Simulation summary

We ran WC on the NaAg2TlSe2 (11-20) surface (space group P-3m1, No. 164) (6.7 Å film) and found that its computed energy band gap is 0.79 eV. We ran HISS on Zr6Al2P (space group P-62m, No. 189) and found that its computed energy band gap is 0.00 eV. When ordered Si0.75Ge0.25S (space group C2, No. 5) is calculated with evGW0@r2SCAN, the computed energy band gap is 1.22 eV. When the (11-20) surface of NiAgAl3 (space group R3m) (8.5 Å film) is calculated with HSE06, the computed energy band gap is 0.00 eV. When the (001) surface of Ca3RhCu (space group Pmmn) (12.9 Å film) is calculated with GAM, the computed energy band gap is 0.00 eV. We ran LDA on the TiFeCuAl (110) surface (space group F-43m, No. 216) (12.4 Å film) and found that its computed energy band gap is 0.00 eV. When Sb8Se3 (space group C2/m) is calculated with HSE06, the computed energy band gap is 0.00 eV. When the Ti4Nb2CN5 (100) surface (space group C2/m, No. 12) (13.6 Å film) is calculated with HSE06, the computed energy band gap is 0.00 eV. When the (110) surface of Sr8Ca (space group I4/mmm) (17.6 Å film) is calculated with r2SCAN+rVV10, the computed energy band gap is 0.00 eV. When Ru3Rh5 (space group Pmm2, No. 25) is calculated with r2SCAN, the computed energy band gap is 0.00 eV. We ran HSE06 on the ScCuSe2 (001) surface (space group C2/m, No. 12) (11.7 Å film) and found that its computed energy band gap is 1.77 eV. We ran HSE06 on a (100) film of Ca2AgIn (about 10 Å thick ({110} on the underlying cubic axes), with Ba for the outermost Ca) and found that its computed energy band gap is 0.00 eV. We ran HISS on the MgC2 (110) surface (space group P4_2/mnm, No. 136) (13.9 Å film) and found that its computed energy band gap is 4.24 eV. We ran HSE06 on the Rb5Au3O2 (100) surface (space group Pbam, No. 55) (7.3 Å film) and found that its computed energy band gap is 1.83 eV. In the lab, bulk CaCuO2 (P4/mmm) shows a band gap of 1.5 eV. We ran HISS on the CaCuO2 (110) surface (space group Cmmm, No. 65) (13.5 Å film) and found that its computed energy band gap is 0.00 eV. Experiment gives GaSb0.25As0.75 (alloy, F-43m) a band gap of 1.08 eV (film, 300 K, photoemission). When ordered GaSb0.25As0.75 (space group Amm2, No. 38) is calculated with HSE06, the computed energy band gap is 0.81 eV. When CaMg5AlGa (space group C2/c, No. 15) is calculated with HSE06, the computed energy band gap is 0.00 eV. As measured, bulk NbAs2 (C2/m) has a band gap of 0 eV (a metal, no gap). When the NbAs2 (100) surface (space group C2/m, No. 12) (12.2 Å film) is calculated with WC, the computed energy band gap is 0.00 eV. When MoB (Cmcm) is measured, the band gap is 0 eV (β, metallic, no gap). We ran PBEsol+DMFT on CrB-type MoB and found that its computed energy band gap is 0.00 eV. When SnPbO3 (Fd-3m) is measured, the band gap is 2.8 eV (powder, UV-vis diffuse reflectance). When SnPbO3 (space group R-3, No. 148) is calculated with HSE03, the computed energy band gap is 3.91 eV. When the Pd8SbP2 (100) surface (space group C2/m, No. 12) (10.6 Å film) is calculated with HSE06, the computed energy band gap is 0.00 eV. When the (110) surface of Ti3IrRh2 (space group P4/mmm) (8.2 Å film) is calculated with HISS, the computed energy band gap is 0.00 eV. We ran HISS on AgSnInSe3 (space group Cmcm, No. 63) and found that its computed energy band gap is 1.46 eV. When AlB3PAs3 (space group Pm) is calculated with HSE06, the computed energy band gap is 0.50 eV.